In2ScKBr6 in R3, #146; LDA (remark: doubtful); electron effective mass 2.54 electron masses
delafossite GaCuO2 in R-3m, #166, shear strain of +3.38% between the [1-100] and [0001] directions; HSE06; calculated smallest direct gap 3.789 eV; energy relative to the unstrained cell 1.111 meV/atom; shear stress 0.933 GPa; vs experimental value: unstrained GaCuO2 (Pna21): band gap 1.47 eV (powder, diffuse reflectance absorption edge)
SnAg3Pt4 in I4/mmm, #139, (110) in-plane biaxial strain of -1.2%; PBEsol; volume 15.9 Å³ per atom
KCaPO4 in P21/c; PBEsol (remark: without LO-TO splitting); highest zone-center phonon 1102 cm⁻¹
fergusonite NbLuO4; HSE06; calculated band gap 5.30 eV
SnAlCuSe4 in Imma, #74; PET-OMat-S (machine-learned potential); volume 22.9 Å³ per atom
Bi5PbHg2 in Cm, #8, (010) in-plane biaxial strain of +1.6%; PBEsol; density of states within about 0.2 eV of the Fermi level 0.477 states/eV per atom; energy relative to the unstrained cell 1.250 meV/atom; mean in-plane stress, positive in tension 0.451 GPa
MgSr2SO6 in Fm-3m, #225; PBEsol; bulk modulus 151 GPa
ReMoTa2 in Fm-3m, #225; PBEsol; volume 16.1 Å³ per atom
AlPt3CuTi in Amm2, #38; LDA; density of states within about 0.2 eV of the Fermi level 0.591 states/eV per atom
AlPtW6 in P4/mmm, #123; PBEsol; calculated band gap 0.00 eV
PdCoGeSi3 in R3m, #160, with the lattice vectors of CoNiGeSi3; r2SCAN; calculated band gap 0.00 eV
TiS2 in P6_3mc, #186; QSGW; calculated band gap 0.92 eV; vs experimental value: TiS2 (C6 (CdI2 type), P-3m1): optical gap 0.7 eV (298 K, near-stoichiometric, slightly Ti-rich)
Al2Pt in I4/mmm, #139; PBEsol; density of states within about 0.2 eV of the Fermi level 0.238 states/eV per atom; mean Fermi velocity 9.515 10⁵ m/s
ZrFeSi in P4/nmm, on the lattice of LuFeSi; WC; calculated band gap 0.00 eV
simple cubic P, at 5 gigapascals; rVV10; density of states within about 0.2 eV of the Fermi level 0.325 states/eV per atom; mean Fermi velocity 15.47 10⁵ m/s